Computed values

TiSn2S6 (space group P-3m1, No. 164), +1.2% biaxial strain parallel to (0001) by DFT-LDA (remark: doubtful: the gap is so narrow that the bands may be inverted) => harmonic average of the effective mass of holes over crystal directions 0.791 mₑ
Ga4NSb3 (space group P-43m) by PET-MAD-S 1.6 (machine-learned potential) => mean atomic volume 23.5 Å³ per atom
Co2PtNi2 (space group R3m, No. 160), +3.6% biaxial strain parallel to (11-20) by SevenNet-l3i5 (machine-learned potential) => strain energy per atom 24.61 meV/atom, average in-plane stress (tensile positive) 9.302 GPa
SnSi3O8 (space group Immm), -1.5% biaxial strain in the (010) plane by DFT (PBE) => mean atomic volume 8.9 Å³ per atom
Al3B3N4As2 (space group P3m1, No. 156) by rev-vdW-DF2 => E_f -0.15 eV per atom
Pb3HfNb2O9 (space group Cmmm, No. 65), +2.4% biaxial strain parallel to (001) by SevenNet-0 (machine-learned potential) => strain energy per atom 15.10 meV/atom, average in-plane stress (tensile positive) 6.749 GPa
ZrCo2 (space group Fd-3m, No. 227) by DFT-LDA => mean atomic volume 12.7 Å³ per atom; vs expt.: volume = 13.89 Å³/atom (diffraction)
Hf2ZrTiO8 (space group P2), -1% biaxial strain in the (001) plane by DFT (PBEsol) => longest Ti bond length in the first coordination shell 2.031 Å, ε⊥ (normal to the (001) plane) 1.402 %
α-quartz SiO2 (space group P3221, No. 154), -1% biaxial strain parallel to (0001) by HSE06@PBE => calculated Eg 7.58 eV; vs expt.: unstrained SiO2 (quartz, P3121): band gap = 9.0 eV (approximate)
CuTe2Cl, sheet, +3.6% biaxial strain in its plane by HSE06+D3(BJ) => calculated Eg^dir 2.164 eV
PbSnCl4 (space group R-3m, No. 166), biaxially strained by -3.6% in the (11-20) plane, cell otherwise fixed by DFT (PBEsol) => calculated Eg 2.70 eV
LaYRu4Sb4 (space group C2/m), +0.75% uniaxial strain along [001] by MACE-MPA-0 (machine-learned potential) => mean atomic volume 21.4 Å³ per atom